Task: estimate the PBEsol result for Nb2RuTi3 (P63/mmc, No. 194).
Answer: average DOS within approximately ±0.4 eV of the Fermi level 0.810 states/eV per atom, shear modulus (VRH average) 71.51 GPa, polycrystalline Young's modulus (Hill) 188.6 GPa, elastic tensor component C11 266.5 GPa, elastic tensor component C12 104.5 GPa and elastic tensor component C13 134.8 GPa

Task: estimate the r2SCAN result for BaHfSb2O8 (C2/m, No. 12) (-0.75% biaxial strain parallel to (001)) (remark: doubtful).
Answer: directionally averaged hole effective mass (harmonic mean) 3.164 m_e

Task: estimate the HSE06 result for Li2BaCrO4 (I-42m) (spins 90° spiral).
Answer: calculated E_gap 3.5 eV

Task: estimate the GLLB-SC result for Zn3V2O8 (R-3m, No. 166).
Answer: calculated E_gap 4.5 eV
Measurements on Zn3V2O8 (Cmce) find a band gap of 2.96 eV (powder, UV-vis absorption edge with integrating sphere).

Q: What does PBEsol give for MgB2GeO6 (R-3, No. 148) (under 2 GPa pressure)?
A: The E_onset (α = 10 μm⁻¹) is 5.668 eV, the reflectivity R(λ = 589 nm) is 9.399 %, the RI at 589 nm is 1.884, the imaginary refractive index (589 nm) is 0.000, the RI at 193 nm is 2.293 and the imaginary refractive index (193 nm) is 0.371.

Q: What does r2SCANh give for Pb2SnZnS4 (Pm, No. 6) (under 4 GPa pressure)?
A: The calculated E_gap is 1.4 eV.

Q: What does r2SCAN+D3(BJ) give for C20H20F6O4PS12 (P-1, No. 2) (+1.5% axial strain in the [010] direction)?
A: The cell volume per atom is 12 Å3/atom.
In the lab, unstrained C20H20F6O4PS12 (P-1) shows a volume of 12.20 Å³/atom (293 K, diffraction).

Q: What does PBE+U give for CaNi2O4 (P2/c, No. 13)?
A: The cell volume per atom is 11 Å3/atom.

Task: estimate the PBEsol result for Fe3GaSn2 (P6/mmm, No. 191) (remark: not the ground state; doubtful: the k-mesh, or the interpolation on it, may be too coarse).
Answer: magnetocrystalline anisotropy energy (MAE, easy axis positive) 0.126 meV/atom and K_MCA (> 0 for an easy axis) 1.238 MJ/m³

Task: estimate the rev-vdW-DF2 result for Ga4N2PAs (Pmm2).
Answer: calculated E_gap 0.0 eV

Task: estimate the r2SCAN result for ordered Ta0.2Nb0.8N (R-3m, No. 166) (under 3 GPa pressure).
Answer: cell length a 3.111 Å, lattice parameter c 38.06 Å, ρ 9.723 g/cm³, ⟨dNN⟩ 2.189 Å, minimum first-shell coordination distance d_min of Ta 2.169 Å and maximum first-shell Ta–neighbour separation r_max 2.169 Å

Task: estimate the HSEsol result for SrAuSn3 (I4mm).
Answer: calculated E_gap 0.0 eV

Q: What does PBEsol give for ordered AlP0.2As0.8 (Imm2, No. 44) (remark: doubtful: two programs disagree under PBEsol)?
A: The directionally averaged hole effective mass (harmonic mean) is 0.411 m_e.

Task: estimate the PBEsol result for ordered Mg0.2Zn0.8S0.2Te0.8 (I-4m2, No. 119) (+1.5% axial strain in the [110] direction).
Answer: cell volume per atom 27 Å3/atom

Task: estimate the PBEsol result for Hf5In (Cmmm).
Answer: ρ 13.16 g/cm³, ⟨dNN⟩ 3.077 Å, cell length a 4.369 Å, b-axis lattice constant 13.43 Å, lattice parameter c 4.333 Å and avg. NN distance at the Hf site (12 neighbors) 3.105 Å

Q: What does r2SCAN+SOC give for Sc2TaC2 (C2/c, No. 15) (-1% biaxial strain parallel to (001))?
A: The average DOS within approximately ±0.2 eV of the Fermi level is 0.345 states/eV per atom, the strain energy per atom is 3.101 meV/atom and the avg. in-plane stress (+ = tension) is -3.511 GPa.

Q: What does PBEsol give for orthorhombic Cu2ZnGeS4 (+0.8% axial strain in the [010] direction)?
A: The cell volume per atom is 18 Å3/atom.

Q: What does rVV10 give for SnReS4 (C2/m, No. 12) (under 6 GPa pressure)?
A: The net magnetic moment μ is 0.0 μB/atom.

Task: estimate the optB86b-vdW result for Pd3Ni3GeSi5 (P4mm, No. 99).
Answer: average DOS within approximately ±0.4 eV of the Fermi level 0.306 states/eV per atom

Q: What does optB88-vdW give for BaAu2SiSe4 (I222, No. 23)?
A: The E_form is -0.7 eV per atom.

Task: estimate the PET-MAD-S 1.6+D3(BJ) (machine-learned potential) result for ordered Ba0.5Sr0.5BF5 (Imm2, No. 44).
Answer: E_form -3.7 eV per atom

Q: What does r2SCAN give for SbPTe2S4 (P1, No. 1) (constrained to the AsPTe2S4 lattice)?
A: The calculated E_gap is 0.9 eV.

Task: estimate the r2SCAN-L result for Ni6PdCo (P4/mmm, No. 123).
Answer: calculated E_gap 0.0 eV

Q: What does HSE06 give for Ga4NPAs2 (I-42m, No. 121) (remark: doubtful: it includes the strain energy of another functional's geometry)?
A: The E − E(P-4m2 ordering) is -5.995 meV/atom.

Task: estimate the PBEsol result for CoPdNi4 (C2/m, No. 12) (ε = +3% along [100], all other strain components zero).
Answer: ⟨dNN⟩ 2.473 Å, minimum first-shell coordination distance d_min of Pd 2.531 Å and maximum first-shell Pd–neighbour separation r_max 2.599 Å

Task: estimate the PBEsol result for Hf2Zr2C2SeS (P3m1) (P3m1 order with 5% unlike pairs).
Answer: average DOS within approximately ±0.4 eV of the Fermi level 0.200 states/eV per atom and configurational energy relative to the ordered P-6m2 structure containing 32% unlike pairs 2.968 meV/atom

Task: estimate the RPA@r2SCAN result for Ca2Ni2Al (Immm, No. 71).
Answer: E_form -0.3 eV per atom

Q: What does r2SCAN give for Ga2AsBi (I-42d, No. 122)?
A: The ρ is 6.518 g/cm³, the ⟨dNN⟩ is 2.542 Å, the cell length a is 6.015 Å, the lattice parameter c is 11.92 Å and the avg. NN distance at the Ga site (4 neighbors) is 2.603 Å.

Task: estimate the PET-OMAD-S (machine-learned potential) result for La4Bi3Te (Fmmm, No. 69).
Answer: cell volume per atom 35 Å3/atom

Task: estimate the MACE-MPA-0+D3(BJ) (machine-learned potential) result for Mg4Nb2Se9 (P63/m).
Answer: cell volume per atom 23 Å3/atom

Q: What does MEAM (force field) give for FeCo2Ni (I-4m2) (+1.6% biaxial strain in the (001) plane)?
A: The strain energy per atom is 4.451 meV/atom and the avg. in-plane stress (+ = tension) is 3.778 GPa.

Task: estimate the PBEsol result for delafossite CuAlO2 (R-3m, No. 166) (+3% axial strain in the [1-100] direction).
Answer: cell volume per atom 10 Å3/atom
Experiment gives unstrained CuAlO2 (R-3m) a volume of 10.04 Å³/atom (diffraction).